Computed values

Compound & Symmetry & Case & Method & Remark & Result & lab value \\
\hline
tetragonal Ni$_6$AlGe & P4/mmm, #123 & shear strain of +3.6% between the [001] and [110] directions & PBE & - & electronic density of states near the Fermi level (within about 0.2 eV) 0.828 states/eV per atom; near-E$_F$ spin polarization -38.45 %; largest local spin magnetic moment μ$_{spin}$ 0.187 μ_B; E$_{strain}$ 5.265 meV per atom; shear component of the stress tensor 4.139 GPa & - \\
tetragonal ScZrRu$_3$Ni$_3$ & P$\bar{4}$m2, #115 & - & PBEsol & - & electronic density of states near the Fermi level (within about 0.2 eV) 1.022 states/eV per atom & - \\
cubic SrRuO3 & Pm-3m & - & PBE & - & electronic density of states near the Fermi level (within about 0.2 eV) 0.520 states/eV per atom; near-E$_F$ spin polarization 4.51 %; largest local spin magnetic moment μ$_{spin}$ 1.032 μ_B & SrRuO3 (Pnma): ordered moment = 1.4 μB (for Ru, at a low temperature, by neutron diffraction, on a powder) \\
hexagonal Cr$_4$AlPbC$_2$ & P$\bar{6}$m2, #187 & - & PBEsol & - & electronic density of states near the Fermi level (within about 0.2 eV) 0.954 states/eV per atom; near-E$_F$ spin polarization 2.21 %; largest local spin magnetic moment μ$_{spin}$ 0.744 μ_B & - \\
AlB2-type tantalum diboride & - & - & r²SCAN & - & electronic density of states near the Fermi level (within about 0.2 eV) 0.317 states/eV per atom; mean magnitude of the group velocity on the Fermi surface 9.110 10⁵ m/s; modulus of rigidity (Hill average) 203.3 GPa; modulus of elasticity (Hill average) 502.3 GPa; elastic stiffness constant C$_{11}$ 616.5 GPa; elastic stiffness constant C$_{12}$ 161.5 GPa & shear modulus = 228 GPa (powder), Young's modulus = 551 GPa (powder) \\
CsCl-type RuSi & Pm-3m & - & r²SCAN & - & electronic density of states near the Fermi level (within about 0.2 eV) 0.110 states/eV per atom & - \\
tetragonal Li$_2$Co$_3$Ni$_3$C$_2$ & P$\bar{4}$m2, #115 & - & r²SCAN & - & electronic density of states near the Fermi level (within about 0.2 eV) 0.673 states/eV per atom; near-E$_F$ spin polarization -13.87 %; largest local spin magnetic moment μ$_{spin}$ 1.489 μ_B & - \\
orthorhombic CoNiGeSi & Pmm2, #25 & - & r²SCAN & doubtful: the average over energy may be far from the value at the Fermi level itself, and can even change the other way & electronic density of states near the Fermi level (within about 0.2 eV) 0.497 states/eV per atom & - \\
hexagonal NbMoN$_2$ & P6$_3$/mmc, #194 & - & LDA & - & electronic density of states near the Fermi level (within about 0.2 eV) 0.311 states/eV per atom & - \\
cubic NbNiAl$_2$ & Fm$\bar{3}$m, #225 & - & PBE & - & electronic density of states near the Fermi level (within about 0.2 eV) 0.999 states/eV per atom; mean magnitude of the group velocity on the Fermi surface 2.650 10⁵ m/s & - \\
tetragonal Co$_2$ZrSi$_2$ & I4/mmm, #139 & -1% biaxial strain parallel to (001) & PBEsol & - & electronic density of states near the Fermi level (within about 0.2 eV) 0.469 states/eV per atom; E$_{strain}$ 3.276 meV per atom; mean biaxial stress (tension positive) -3.907 GPa & - \\
tetragonal LaYTi$_2$O$_6$ & P4/mmm, #123 & at the lattice parameters of LaYSc$_2$O$_6$ & MS2 & - & electronic density of states near the Fermi level (within about 0.2 eV) 0.471 states/eV per atom & - \\